PBEsol predicts that Li$_{2}$PbPAs (P4mm) has a cell volume per atom of 20.9 Å3/atom.

PBE gives In2AlBi3 (P3m1) a cell volume per atom of 38.1 Å3/atom.

PET-OMat-S (machine-learned potential) gives YAl3Ga2N6 (P3m1) a cell volume per atom of 9.9 Å3/atom.

vdW-DF-cx gives PbB2CGe (Ima2) (at 9 GPa) a cell volume per atom of 14.4 Å3/atom.

PBEsol predicts that ordered ZnS$_{0.25}$Se$_{0.25}$Te$_{0.5}$ (Cm) has a cell volume per atom of 24.3 Å3/atom.

PET-OMat-S (machine-learned potential) predicts that zinc-blende CrSb has a cell volume per atom of 28.8 Å3/atom. Experimentally, CrSb (P63/mmc) has a volume of 19.88 Å³/atom (diffraction).

PBEsol predicts that Si3GeN4SeO (P1) (-0.75% biaxial strain in the (100) plane) has a cell volume per atom of 12.9 Å3/atom.

optB88-vdW gives CrO$_{3}$ (Ama2) a cell volume per atom of 14.3 Å3/atom. Measurements on it find a volume of 14.71 Å³/atom (diffraction).

SevenNet-0 (machine-learned potential) predicts that hexagonal close-packed Ru (pressurized to 2.5 GPa) has a cell volume per atom of 13.8 Å3/atom. Measurements on Ru (P63/mmc) at ambient pressure find a volume of 13.55 Å³/atom (diffraction).

MACE-MPA-0 (machine-learned potential) predicts that PtCoSi (F$\bar{4}$3m) has a cell volume per atom of 14.8 Å3/atom.

MEAM (force field) gives Mn$_{3}$Co$_{4}$ (R$\bar{3}$m) a cell volume per atom of 11.4 Å3/atom.

SevenNet-l3i5 (machine-learned potential) gives CuBi$_{2}$O$_{6}$ (P4$_{2}$/mnm) a cell volume per atom of 13.5 Å3/atom.

r2SCAN gives Zr$_{3}$Al$_{3}$C$_{5}$ (P6$_{3}$/mmc) a cell volume per atom of 12.2 Å3/atom.

PBE predicts that ordered Cd$_{0.5}$Hg$_{0.5}$S$_{0.5}$Se$_{0.5}$ (R3m) has a cell volume per atom of 28.3 Å3/atom.

PET-OMat-S (machine-learned potential) predicts that TaC (R3m) has a cell volume per atom of 14.3 Å3/atom. Experiment gives TaC (Fm-3m) a volume of 11.04 Å³/atom (diffraction).

PBEsol predicts that HfZr$_{2}$NbO$_{8}$ (Pmm2) ((001) in-plane biaxial strain of +2%) has a cell volume per atom of 11.2 Å3/atom.